First-principles data

| compound | space group | case | method | remark | result | experimental value |
|---|---|---|---|---|---|---|
| NbTi2Zr2N5 | Immm, orthorhombic | - | r2SCAN meta-GGA | - | N(E) within ~0.2 eV of E_F 0.391 states/eV per atom | - |
| (0 0 1) ZrGe surface | Fm-3m, cubic | film 21.6 angstroms in thickness | r2SCAN meta-GGA | - | N(E) within ~0.2 eV of E_F 0.177 states/eV per atom | - |
| NiW | - | (110) film, about 9 Å thick, with Ru for the outermost W | r2SCAN meta-GGA | - | N(E) within ~0.2 eV of E_F 0.983 states/eV per atom | - |
| rutile VO2 | P42/mnm | (100) surface, 9.2 Å film | DFT-LDA | - | N(E) within ~0.2 eV of E_F 0.463 states/eV per atom; near-E_F spin polarization 79.92 %; maximum site-projected spin moment 1.314 Bohr magnetons | - |
| (0 0 1) PdSe2 surface | Pa-3, cubic | film 9.5 angstroms in thickness | DFT-LDA | doubtful | N(E) within ~0.2 eV of E_F 0.446 states/eV per atom | - |
| (1 0 0) NiCoHfSi2 surface | I-4m2, tetragonal | film 5.6 angstroms in thickness | DFT (PBE) | - | N(E) within ~0.2 eV of E_F 0.927 states/eV per atom; near-E_F spin polarization -10.13 %; maximum site-projected spin moment 0.369 Bohr magnetons | - |
| NaCl-type LaSe | - | - | DFT (PBE) | - | N(E) within ~0.2 eV of E_F 0.498 states/eV per atom; Fermi velocity averaged over the Fermi surface 8.430 10⁵ m/s | - |
| AlPt2Mg | - | (001) film, approximately 10 Å thick, indexed in the ordered unit cell, with Ag on the outermost Mg sites | optB88-vdW | doubtful | N(E) within ~0.2 eV of E_F 0.325 states/eV per atom | - |
| (0 0 1) IrBa2O4 surface | I4/mmm, tetragonal | film 19.6 angstroms in thickness | optB88-vdW | - | N(E) within ~0.2 eV of E_F 0.472 states/eV per atom | - |
| Rh | Fm-3m | (110) surface, 6.7 Å film | DFT-LDA | - | N(E) within ~0.2 eV of E_F 1.829 states/eV per atom | - |
| α-Co | P6_3/mmc, hexagonal | - | DFT (PBEsol) | - | N(E) within ~0.2 eV of E_F 0.855 states/eV per atom; near-E_F spin polarization -62.26 %; maximum site-projected spin moment 1.580 Bohr magnetons | ordered moment = 1.71 μB (powder, for Co) |
| (1 0 0) ordered W0.5Mo0.5Si2 surface | C2/m, monoclinic | film 4.1 angstroms in thickness | r2SCAN meta-GGA | - | N(E) within ~0.2 eV of E_F 0.729 states/eV per atom | - |